We ran DFT (r2SCAN) on orthorhombic Fe3NiAs2 (space group #31) and found that its density of electronic states g(E) within roughly 0.4 eV on either side of the Fermi level is 0.712 states/eV per atom, its spin polarisation in the vicinity of the Fermi level is -31.67 % and its maximum spin magnetic moment on a single atom is 2.600 μ_B.
We ran PBE+D3 on an Al-for-Zn substitution (AlZn) (site 1 of 4) in monoclinic MgZn2O3 (space group #8) (1 in every 12 substituted) (remark: doubtful: it includes the strain energy of another functional's geometry) and found that its substitution energy is -2.53 eV.
We ran DFT (PBEsol) on orthorhombic WMn (space group #65) and found that its theoretical bandgap energy is 0.00 eV.
We ran EAM (force field) on a neutral vacancy (VPd) (site 1 of 2) in dhcp palladium (36-atom simulation cell, with respect to the elemental phases) and found that its E_form is 1.47 eV.
When Mn2Sb (space group P4/nmm) is calculated with SevenNet-l3i5 (machine-learned potential) (remark: not the ground state), the ΔEf is 0.05 eV per atom. In experiments on it, the formation enthalpy is -27 kJ/mol (give or take 0.015, at 298 K, by direct synthesis calorimetry).
When a 2D form of 2H-tungsten(IV) telluride (3 monolayers) is calculated with rVV10, the ionization potential is 4.70 eV.
We ran DFT (PBEsol) on trigonal ordered In0.5Ga0.5P (space group #156) and found that its theoretical bandgap energy is 0.61 eV. As measured, In0.5Ga0.5P (phase not stated) has a band gap of 1.83 eV (p-type).
We ran GFN1-xTB (tight binding) on rhombohedral ordered Sn0.2Si0.8C (space group #160) and found that its Voigt–Reuss–Hill shear modulus is 121.9 GPa, its isotropic Young's modulus in the Voigt–Reuss–Hill (VRH) scheme is 303.9 GPa, its C11 is 397.1 GPa and its C12 is 128.8 GPa.
We ran DFT-LDA on a (001) slab of AuCd-type MoPt (t_film = 4.9 Å) and found that its workfunction is 5.45 eV.
We ran MACE-MPA-0 (machine-learned potential) on Ti2NbN3 (space group P-3m1) and found that its C44 is 197.1 GPa, its ν_VRH is 0.274, its longitudinal wave speed cL in a polycrystal is 8.496 km s⁻¹, its speed of sound (shear waves, polycrystal) is 4.739 km s⁻¹ and its θD^el is 730.1 K.
When a 2D form of In5AlTe6 is calculated with AM05, the electron band mass is 0.16 mₑ.
We ran MACE-MPA-0 (machine-learned potential) on a Sb-for-Bi substitution (SbBi) (site 6 of 6) in triclinic ordered Ga0.5Al0.5Bi (space group #1) (1 in every 12 substituted) and found that its substitution energy is -0.38 eV.
When AlB2-type chromium diboride (space group #191) is calculated with DFT (PBEsol), the ρ × λ (directional average) is 5.645 10⁻¹⁶ Ω m², the basal-plane resistivity scaling figure of merit (ρ0λ) is 6.770 10⁻¹⁶ Ω m² and the ρ × λ parallel to the c axis is 4.237 10⁻¹⁶ Ω m².
When a (110) slab of cubic HgTe (mercury(II) telluride) (space group #216) (t_film = 9.2 Å) is calculated with DFT-LDA, the theoretical bandgap energy is 0.68 eV. Experimentally, bulk HgTe (F-43m) has a band gap of 0.0 eV (300 K).
We ran DFT (PBEsol) on the (101) surface of Li4WO4 (space group I4/m) (8.7 Å film) and found that its conduction band minimum below the vacuum level is 2.12 eV.
When monoclinic VReSi4 (space group #12) is calculated with DFT (PBE), the density of electronic states g(E) within roughly 0.2 eV on either side of the Fermi level is 0.146 states/eV per atom.
We ran vdW-DF on a Zn-for-Pt substitution (ZnPt) (6-fold site) in hexagonal BaPt5 (space group #191) (6.67% Zn doping) (remark: doubtful: the average over energy may be far from the value at the Fermi level itself, and can even change the other way) and found that its density of electronic states g(E) within roughly 0.4 eV on either side of the Fermi level is 0.684 states/eV per atom.
When a neutral Mn vacancy in KMnBi (space group P4/nmm) (24-atom cell) is calculated with DFT (r2SCAN) (remark: doubtful: the moment doesn't fit the electron count, so bands are partly filled on this k-mesh), the net spin magnetization integrated over the cell is 3.548 μ_B and the maximum spin magnetic moment on a single atom is 4.253 μ_B.
We ran DFT (PBE) on a (11-20) slab of trigonal SnSi5 (space group #156) (5.9 Å layer with hydrogen surface passivation) and found that its ionization potential is 4.84 eV.
When Br substituting for S (next to 3 W) in NbWS4 (space group P-6m2) (1 in 16) is calculated with PBE+D3(BJ), the density of electronic states g(E) within roughly 0.4 eV on either side of the Fermi level is 0.355 states/eV per atom.
When InGaAlBSb4 (space group Cm) is calculated with DFT (r2SCAN), the volume is 27.6 Å3/atom.
When Ge2S3Se (space group R-3m) is calculated with DFT-LDA (remark: doubtful: differences from other cells or methods may come from unequal k-meshes, smearings or other settings), the C44 is 24.80 GPa.
When a (110) slab of rock-salt sodium bromide (space group #225) (t_film = 10.5 Å) is calculated with hybrid DFT (HSE06), the conduction band minimum below the vacuum level is 1.95 eV. Experiment gives NaBr (Fm-3m) an electron affinity of 0.4 eV (experimental parameter quoted from the review by Poole et al.).
When a (100) slab of monoclinic Co2Al3 (space group #12) (t_film = 3.7 Å) is calculated with PET-OMat-S (machine-learned potential), the surface energy σ is 1.31 J/m^2.
We ran PBE+rVV10L on a 2D form of orthorhombic TaWS4 (space group #51) (1 ML) and found that its workfunction is 5.83 eV.
When monoclinic Ni3Bi4 (space group #12) is calculated with DFT (PBE), the density of electronic states g(E) within roughly 0.2 eV on either side of the Fermi level is 0.494 states/eV per atom.
When GaBAs2 (space group R3m) is calculated with DFT (PBEsol), the ΔEf is 0.06 eV per atom.
We ran HSE06@PBE on chalcopyrite silver selenogallate and found that its theoretical minimum direct energy gap is 1.095 eV. Experiment gives it a band gap of 1.79 eV.
We ran HSE06@PBE on a 2D form of monoclinic ordered W0.5Mo0.5Te2 (space group #8) (2 monolayers) (remark: doubtful) and found that its ionization potential is 4.89 eV.
We ran DFT (PBE) on a (10-10) slab of trigonal ScInGa2O6 (space group #164) (t_film = 5.7 Å) and found that its conduction band minimum below the vacuum level is 4.60 eV.
When a Ti-for-B substitution (TiB) in w-boron nitride (space group #186) (1 in every 24 substituted) is calculated with DFT (PBE), the a is 2.596 angstrom, the c lattice constant is 4.255 angstrom, the mean dopant-site bond length (CN = 4) is 1.889 angstrom and the volume change per atom is 4.184 %.
When a neutral interstitial C atom (C(i)) in tetragonal RuCuAl4 (space group #123) (supercell of 24 atoms) is calculated with LAK, the density of electronic states g(E) within roughly 0.4 eV on either side of the Fermi level is 0.301 states/eV per atom.